Computed values

β-MoSi2 in P6222 by DFT (LDA) → formation energy -0.6 eV per atom; vs experimental value: MoSi2 (phase not stated): formation enthalpy -31.4 kcal/mol, or -0.454 eV/atom (298 K, listed as formation energy)
orthorhombic FeNiB2 (0 1 0) surface in Amm2, 7.0 Å film by DFT (LDA) → magnetic moment 0.1 μB per atom
tetragonal copper monoxide in P4_2/mmc, neutral vacant O site, 32-atom cell, O-rich by MACE-MPA-0 (machine-learned potential) → formation energy 2.1 eV
HfTa2C3 in P-3m1, N substituting for C (next to 3 Hf and 3 Ta), 1 in 12 by SevenNet-l3i5 (machine-learned potential) → substitution energy -1.2 eV
orthorhombic Re2RuPtSi2 in Pmn2_1 by SevenNet-0 (machine-learned potential) → bulk modulus 124 GPa
tetragonal SrSc2HfGe2 in I4mm by DFT (r2SCAN) (remark: doubtful: the average over energy may be far from the value at the Fermi level itself, and can even change the other way) → density of states within about 0.4 eV of the Fermi level 0.922 states/eV per atom
monoclinic In4S5Se in C2 by hybrid DFT (HSE06) → computed widest gap near the Fermi level 1.226 eV, computed gap between filled and empty levels 1.226 eV
monoclinic Co2CuAl (0 0 1) surface in C2/c, 6.2 Å film by DFT-PBEsol → surface energy 1.8 J/m²
trigonal lithium iodate in P3, Si-on-I substitution, 1 in 6 by SCAN (remark: doubtful: it includes the strain energy of another functional's geometry) → substitution energy -3.8 eV
tetragonal tungsten digermanide in I4/mmm, Sn-on-Ge substitution, 1 in 18 by MACE-MPA-0 (machine-learned potential) → substitution energy 1.0 eV
zinc-blende aluminum monophosphide, neutral Al-on-P antisite, 32-atom cell by DFT-PBEsol → mean outward shift of the defect site's first shell of neighbours 0.169 Å, largest shift of a host atom 0.169 Å
GaAlN2 in P3m1, neutral Ga vacancy (site 1 of 2), 32-atom cell by DFT (LDA) (remark: doubtful: the moment doesn't fit the electron count, so bands are partly filled on this k-mesh) → net spin moment of the cell 2.172 μB, largest spin moment on one atom 0.507 μB
monoclinic SnSiGe4N8 in C2/m by RPBE (remark: doubtful: it includes the strain energy of another functional's geometry) → formation energy 0.2 eV per atom
orthorhombic zinc monosulfide in Cmc2_1 by DFT-PBEsol → volume 19 Å³ per atom; vs experimental value: ZnS (10-layer polytype, P63mc): volume 19.76 Å³/atom (diffraction)
monoclinic SnGeSb4Te8 in P2/m, isolated sheet, 1 layer by rev-vdW-DF2 → cleavage energy 0.3 J/m²
orthorhombic Ga5P2As3 in Imm2 by rSCAN (remark: doubtful: it includes the strain energy of another functional's geometry) → formation energy -0.5 eV per atom
B2 cobalt monoaluminide, Zn-on-Al substitution, 25% Zn by DFT (r2SCAN) → density of states within about 0.4 eV of the Fermi level 0.340 states/eV per atom
α-NiS in P63/mmc by PET-OMat-S (machine-learned potential) → volume 13 Å³ per atom; vs experimental value: volume 13.71 Å³/atom (300 K, diffraction)
orthorhombic Ta4V (0 1 0) surface in Fmmm, 4.6 Å film by DFT-PBEsol → density of states within about 0.2 eV of the Fermi level 1.428 states/eV per atom
β-Si3N4 in P63/m, (0001) surface, 7.3 Å film by HSE03 → computed smallest direct gap 2.981 eV; vs experimental value: bulk Si3N4 (Fd-3m): band gap 5.05 eV
HfO2 in Pca21, (100) surface, 10.4 Å film by MACE-MPA-0 (machine-learned potential) (remark: doubtful: the cells may differ in a second way, such as a distortion that only some of them made, so their differences needn't come from the stated change) → surface energy 1.1 J/m²
orthorhombic TiNbSi4 in F222 by DFT-PBEsol → density of states within about 0.4 eV of the Fermi level 0.281 states/eV per atom
orthorhombic Si3C2Ge in Imm2 by DFT-PBEsol → density of states within about 0.4 eV of the Fermi level 0.130 states/eV per atom
monoclinic sodium nickel dioxide by DFT-PBEsol (remark: doubtful: two programs disagree under PBEsol) → spin polarisation near the Fermi level 65.31 %
Sn3S5Se in R3 by PBE+D3(BJ) → volume 23 Å³ per atom
Bi2Sb2Se3Te3, neutral Te-on-Se antisite (next to 1 Bi and 2 Sb) in a sheet, 20-atom cell by DFT-PBE → height between the outermost atoms 7.536 Å, mean outward shift of the defect site's first shell of neighbours 0.036 Å, largest shift of a host atom 0.059 Å
trigonal In2NAs in P3m1 by DFT-PBEsol → density of states within about 0.4 eV of the Fermi level 0.150 states/eV per atom
cubic tin difluoride (1 1 1) surface in Fm-3m, 16.7 Å film by DFT-PBEsol (remark: doubtful) → mean distance to the nearest neighbour 2.386 Å, distance between the film's outermost nuclei 14.17 Å, shortest distance between two atoms 2.297 Å
NiPS3 in C2/m, neutral S vacancy (site 2 of 2), 30-atom cell by vdW-DF2 → net spin moment of the cell 0.000 μB, largest spin moment on one atom 1.155 μB
tetragonal Sr6PbSnO2 in P4/mmm by DFT-PBE (remark: doubtful: it includes the strain energy of another functional's geometry) → formation energy -1.4 eV per atom
rhombohedral BiSbI6 in R3 by PBE+D3(BJ) → hole mass (harmonic mean over directions) 1.338 m_e, shear modulus (Hill average) 7.02 GPa, Young's modulus (Hill average) 17.62 GPa, elastic constant C11 25.39 GPa, elastic constant C12 7.86 GPa
tetragonal BaCu2As2 in I4/mmm, Co-on-Cu substitution, 1 in 10 by DFT-PBEsol → substitution energy -0.2 eV